Calculated properties

WC predicts that RuIr5 (Cmmm) (+2% biaxial strain in the (001) plane) has a calculated energy band gap of 0.00 eV. DFT (r2SCAN) gives ScYLa<sub>2</sub>O<sub>6</sub> (P-6m2) a formation energy of -3.46 eV/atom. PET-OMat-S+D3(BJ) (machine-learned potential) predicts that LiRbS (P-6m2) has a cell volume per atom of 24.1 Å³/atom. In experiments on LiRbS (P4/nmm), the volume is 23.67 Å³/atom (diffraction). MS2 gives HgNa<sub>2</sub>SiS<sub>4</sub> (I-42m) (with the lattice vectors of Na<sub>2</sub>HgSiSe<sub>4</sub>) a calculated energy band gap of 1.18 eV. DFT (r2SCAN) predicts that MgPd<sub>2</sub>Sc<sub>3</sub> (P4/mmm) (with the lattice vectors of Sc<sub>3</sub>Pd<sub>2</sub>Zn) has an average distance from each atom to its closest neighbor of 2.827 Å and an average distance from the Mg site to its 14 nearest neighbors of 3.128 Å. MACE-MPA-0 (machine-learned potential) predicts that Sn<sub>3</sub>Ba<sub>4</sub>O<sub>10</sub> (I4/mmm) (remark: without LO-TO splitting) has an ω<sub>max</sub>(Γ) of 598 cm⁻¹. SG4 gives Al<sub>2</sub>MnV (F-43m) a cell volume per atom of 12.6 Å³/atom. PET-MAD-S 1.6+D3(BJ) (machine-learned potential) gives PtAgNaF<sub>6</sub> (P312) a cell volume per atom of 14.7 Å³/atom. RPA@r2SCAN gives AlYLaMg (F-43m) a formation energy of -0.32 eV/atom. DFT (r2SCAN) gives NiPt<sub>2</sub>Ru<sub>3</sub> (P4/mmm) ((100) biaxial strain, ε = -0.75%) a N(E) within ~0.2 eV of E<sub>F</sub> of 1.173 states/eV per atom, a strain energy E<sub>s</sub> of 2.441 meV per atom and a direction-averaged in-plane stress σ<sub>ip</sub> (positive for tension) of -3.913 GPa. DFT (PBEsol) gives Ga<sub>2</sub>BN<sub>2</sub>P (Imm2) (uniaxially strained by -1% along [001]) a strain energy E<sub>s</sub> of 0.867 meV per atom and an axial stress under uniaxial loading (tensile positive) of -2.317 GPa. DFT (PBEsol) gives Co2Pt8ZnCd (I4/mmm) (at 10 GPa) a magnetization M of 0.44 μ_B/atom. hybrid DFT (HSE06) gives YScInN3 (I4mm) (-0.8% biaxial strain in the (001) plane) a calculated energy band gap of 1.72 eV. hybrid DFT (HSE06) gives GaNiPdHf (F-43m) (remark: doubtful: it includes the strain energy of another functional's geometry) a formation energy of -0.71 eV/atom. SevenNet-0 (machine-learned potential) predicts that InAg<sub>2</sub>BO<sub>4</sub> (I-4) has a cell volume per atom of 13.0 Å³/atom. DFT (r2SCAN) gives PbGeTeO<sub>6</sub> (P312) a CBM effective mass of 0.42 mₑ.